Simulation summary

Formula & Symmetry & Case & Functional & Remark & net spin moment [μB/atom] & experimental value \\
\hline
FeNi2Au & R-3m & -1.5% biaxial strain in the (0001) plane & r²SCAN & - & 1.11 & - \\
tetragonal Ba$_{2}$RuPbS$_{6}$ & P4/mmm, no. 123 & at 4 gigapascals & mBEEF & - & 0.31 & - \\
trigonal Co$_{3}$Ag$_{4}$Cu$_{5}$ & P3m1, no. 156 & - & r2SCAN+rVV10 & - & 0.46 & - \\
monoclinic RhSeSO$_{8}$ & Cm, no. 8 & - & DFT-LDA & - & 0.09 & - \\
rhombohedral V$_{7}$Rh$_{6}$ & R-3m, no. 166 & - & GGA-PBEsol & - & 0.06 & - \\
trigonal Co$_{7}$Au$_{2}$ & P-31m, no. 162 & same cell size and shape as Pd$_{7}$Au$_{2}$ & rMS-RPBEl & - & 1.52 & - \\
tetragonal Ca$_{2}$NiO$_{3}$F & P4/nmm, no. 129 & same cell size and shape as Sr$_{2}$NiO$_{3}$F & r²SCAN & - & 0.14 & - \\
monoclinic Fe$_{3}$PtNi$_{4}$ & C2/m, no. 12 & under biaxial strain of -4.5% in the (010) plane & GGA-PBEsol & - & 1.37 & - \\
tetragonal Cs$_{5}$CoSO$_{2}$ & P4/mmm, no. 123 & - & PBE0-1/3 & - & 0.22 & - \\
trigonal VInSbF$_{6}$ & P3, no. 143 & spin spiral, turn angle 120° & DFT-LDA & doubtful: it relaxed to a cell whose proportions differ from the given one's by over 8% & 0.00 & - \\
rhombohedral PdNiF$_{6}$ & R-3, no. 148 & spin spiral, turn angle 90° & HSE & - & 0.00 & PdNiF6 (LiSbF6 type, R-3): saturation moment per atom 0.177 μB (4.2 K, magnetization vs 1/H) \\
hexagonal ZrFeSb & P6$_{3}$mc, no. 186 & - & DFT-LDA & - & 0.30 & - \\
cubic Fe$_{4}$PtPd & F-43m, no. 216 & moments aligned ↑↑↓↓ & GGA-PBEsol & - & 0.00 & - \\
MnC18N5H16O4 & P-1 & +4.5% uniaxial strain along [001] & r2SCAN+SOC & - & 0.09 & - \\
hexagonal AgCuFe$_{2}$O$_{4}$ & P-6m2, no. 187 & - & GGA-PBEsol & doubtful: it relaxed to a cell whose proportions differ from the given one's by over 8% & 0.26 & - \\
monoclinic HfV$_{2}$Se$_{6}$ & C2/m, no. 12 & same cell size and shape as HfPt$_{2}$Se$_{6}$ & optPBE-vdW & - & 0.25 & - \\
tetragonal Fe$_{3}$GeO$_{4}$ & I-42m, no. 121 & at 3 gigapascals & GGA-PBEsol & not the ground state & 1.50 & - \\
rhombohedral ReNbS4 & R3m & on the lattice of ReVS4 & rev-vdW-DF2 & - & 0.02 & - \\
Au3Ni4 & C2/m & - & mBEEF & - & 0.47 & - \\
monoclinic Sr$_{3}$CuPtO$_{6}$ & C2/c, no. 15 & - & EV93 & - & 0.09 & - \\
orthorhombic Ni$_{2}$Cu$_{3}$ & Immm, no. 71 & under biaxial strain of +1% in the (100) plane & SCAN+rVV10 & - & 0.16 & - \\
TiMnO3 & R3c & -2.4% biaxial strain in the (0001) plane, other dimensions held & r²SCAN & - & 0.00 & - \\
cubic plutonium monosilicide (PuSi) & F-43m, no. 216 & - & PBEsol+SOC & not the ground state & 2.25 & PuSi (Pnma): saturation moment per atom 0.165 μB (saturation magnetisation) \\
monoclinic MgMn$_{2}$HgSTe$_{3}$ & Pm, no. 6 & - & GGA-PBEsol & not the ground state & 1.23 & - \\